First-principles data

| crystal | space group | system | functional | remark | highest optical phonon frequency at Γ [cm⁻¹] | measured |
|---|---|---|---|---|---|---|
| BaAuInAs₂ | P3m1, No. 156 | uniaxial strain ∥ [0001]: -1.5% | MACE-MPA-0 (machine-learned potential) | without LO-TO splitting | 165 | - |
| Sr3Ti2ZrO9 | P4/mmm | - | rigid-ion Morse (force field) | without LO-TO splitting | 1021 | - |
| AgCuIn4 | I422 | +3% uniaxial strain along [001] | DFT (PBEsol) | without LO-TO splitting | 172 | - |
| CuO | P63mc | - | DFT (PBE) | without LO-TO splitting | 479 | CuO (monoclinic tenorite, C2/c): highest zone-centre phonon 633.5 cm⁻¹ (powder, in situ Raman) |
| SnGeSi₆ | P4̄2m, No. 111 | at p = 1.5 GPa | GFN1-xTB (tight binding) | without LO-TO splitting | 460 | - |
| In₂Ga₂AsSb₃ | R3m, No. 160 | - | MACE-MPA-0+D3(BJ) (machine-learned potential) | without LO-TO splitting | 214 | - |
| Pt₂CoPdGe₂Si₂ | Pm, No. 6 | - | MACE-MPA-0 (machine-learned potential) | without LO-TO splitting | 349 | - |
| SnP3 | R-3m | +4.5% uniaxial strain along [0001] | DFT (PBE) | without LO-TO splitting | 401 | - |
| PbZrO₃ | P4mm, No. 99 | - | rev-vdW-DF2 | without LO-TO splitting | 548 | - |
| Be₃ZnSe₄ | R3m, No. 160 | - | DFT (PBEsol) | without LO-TO splitting | 560 | - |
| WMoS3Se | P3m1 | +1.5% biaxial strain in the (0001) plane | PBE+D3(BJ) | without LO-TO splitting | 437 | - |
| 2H-AlN | - | - | DFT (r2SCAN) | without LO-TO splitting | 740 | AlN (F-43m): highest zone-centre phonon 646 cm⁻¹ (film, infrared spectroscopic ellipsometry) |
| ZnSiN₂ | P3m1, No. 156 | ε_biax = +2.25% in the (0001) plane | DFT (PBE) | without LO-TO splitting | 961 | - |
| YAlN₂ | P4/mmm, No. 123 | with the lattice vectors of YScN₂ | DFT (LDA) | without LO-TO splitting | 561 | - |
| 3R graphite (C) | - | ε_biax = -1% in the (0001) plane | r2SCAN+rVV10 | without LO-TO splitting | 1650 | unstrained C (diamond, Fd-3m): highest zone-centre phonon 1332 cm⁻¹ (single crystal, T2g, Raman) |
| B2 CuPd | - | ε_biax = -1% in the (001) plane | DFT (PBEsol) | without LO-TO splitting | 228 | - |